First-principles data

Compound	Symmetry	Theory	RPA atomic volume [A^3/atom]	experiment
SrHBr	P4/nmm	the RPA on the volume (on PBEsol's orbitals)	21.23	volume 21.99 Å³/atom (diffraction)
ordered RbI$_{0.75}$Br$_{0.25}$	Pm$\bar{3}$m, No. 221	the RPA on the volume (on PBEsol's orbitals)	46.99	-
NaGeAsO5	P1	the RPA on the volume (on PBEsol's orbitals)	11.00	-
Rb2 S3 Si1	C2/m, No. 12	the RPA on the volume (on PBEsol's orbitals)	29.17	volume 29.48 Å³/atom (296 K, diffraction)
Rb2PdBr3F	Amm2	the RPA on the volume (on PBEsol's orbitals)	30.20	-
B2 Be1 C2	Pm, No. 6	the RPA on the volume (on PBEsol's orbitals)	7.95	-
Mg3PoSe2	Cc	the RPA on the volume (on PBEsol's orbitals)	28.88	-
Ga2 Na2 O3	C2/m, No. 12	the RPA on the volume (on PBEsol's orbitals)	13.29	-
Ba4TiSnO8	Cmmm	the RPA on the volume (on PBEsol's orbitals)	15.80	-
NaSb(BO3)2	R-3	the RPA on the volume (on PBEsol's orbitals)	10.70	-
Ruddlesden-Popper Ba$_{2}$ZrO$_{4}$	-	the RPA on the volume (on PBEsol's orbitals)	16.88	volume 17.16 Å³/atom (diffraction)
ordered CsI$_{0.8}$Br$_{0.2}$	P4/m, No. 83	the RPA on the volume (on PBEsol's orbitals)	45.19	-
sodium orthoantimonate (Na$_{3}$SbO$_{4}$)	P2/c, No. 13	the RPA on the volume (on PBEsol's orbitals)	12.23	volume 12.21 Å³/atom (diffraction)
Cs2 Pt1 Te2	Immm, No. 71	the RPA on the volume (on PBEsol's orbitals)	37.60	-
ordered Mg$_{0.8}$Cd$_{0.2}$S	R$\bar{3}$m, No. 166	the RPA on the volume (on PBEsol's orbitals)	17.91	-
Cu4TiS4	I-42m	the RPA on the volume (on PBEsol's orbitals)	17.40	-